Computed values

YLu3Zn2In2 (I4mm) by DFT-HSE06 → calculated band gap 0.00 eV
Al₃Bi₂GaSb₂ (Fmm2, no. 42) by DFT (LDA) (remark: doubtful: the gap is so narrow that the bands may be crossed or inverted) → calculated band gap 0.05 eV
K2HgSiSe4 (I-42m), +2.4% uniaxial strain along [001] by DFT-r2SCAN → calculated band gap 2.02 eV
NbAs (R3m) by HSEsol → calculated band gap 0.00 eV [experimental value: NbAs (I41md): band gap = 0 eV (metallic, no gap)]
Pt₅Zn (Cmmm, no. 65) by DFT-HSE06 → calculated band gap 0.00 eV
InMgZn (P6̄2m, no. 189), on the lattice of MgZnAl by DFT-HSE06 → calculated band gap 0.00 eV
Ru₂SbTa (P4/mmm, no. 123), on the lattice of HfRu2Sb by DFT-HSE06 → calculated band gap 0.00 eV
Al₂InN₃ (P3m1, no. 156) by BLYP → calculated band gap 1.18 eV
rhombohedral Al₄C₃ (R3̄m, no. 166), -1% biaxial strain in the (10-10) plane by DD-r²SCANH → calculated band gap 2.31 eV [experimental value: unstrained Al4C3 (R-3m): band gap = 3.0 eV (approximate value)]
Al₅As₃Sb₂ (R3m, no. 160), on the lattice of Ga5As3Sb2 by DFT-HSE06 → calculated band gap 1.37 eV
spinel In₂MgSe₄ by DFT-PBEsol → calculated band gap 0.85 eV
SeTiY (P4/nmm, no. 129) by DFT-r2SCAN → calculated band gap 0.00 eV
MgTi₂Zn (P4mm, no. 99), on the lattice of MgSc2Zn by DFT-HSE06 → calculated band gap 0.00 eV
Br₄RaSr (R3̄m, no. 166), +2% biaxial strain in the (0001) plane by M08-SO → calculated band gap 6.29 eV
Ca4Au (Pm-3m), on the lattice of Ca4Ni by WC → calculated band gap 0.00 eV
SbO2 (C2/c), on the lattice of BiO2 by DFT-HSE06 → calculated band gap 2.83 eV [experimental value: unstrained SbO2 (Pna21): band gap = 3.26 eV (powder, UV-vis absorption at room temperature)]